Calculations on ZrGeSi2O8 (C2/m) (biaxially strained by +2.4% in the (001) plane) with GW (G0W0@PBE) yield a calculated band-gap energy of 4.78 eV.

With r²SCAN, we obtain for MgAs2O6 (P42/mnm) a calculated band-gap energy of 1.21 eV.

Calculations on MnFeTi2O6 (R3) with r²SCAN (remark: not the ground state) yield a calculated band-gap energy of 0.16 eV.

Calculations on CoNiB2 (Amm2) (biaxially strained by +3% in the (001) plane) with BLYP yield a calculated band-gap energy of 0.00 eV.

With PBE0@PBE, we obtain for InGa3Al2N6 (P3m1) (ε_biax = +2.25% in the (0001) plane, all other strains zero) a calculated band-gap energy of 2.76 eV.

Calculations on W2O3Se3 (Cmm2) with GGA-PBEsol yield a calculated band-gap energy of 0.00 eV.

Experimentally, InSe (P63/mmc) has a band gap of 1.34 eV (as the energy of the lowest free exciton, at 17 K, by optical absorption, on a single crystal). With r²SCAN+D3(BJ), we obtain for beta-indium(II) selenide (P63/mmc) a calculated band-gap energy of 0.82 eV.

Calculations on TaVSe5 (I4mm) (at 6 GPa) with LDA yield a calculated band-gap energy of 0.00 eV.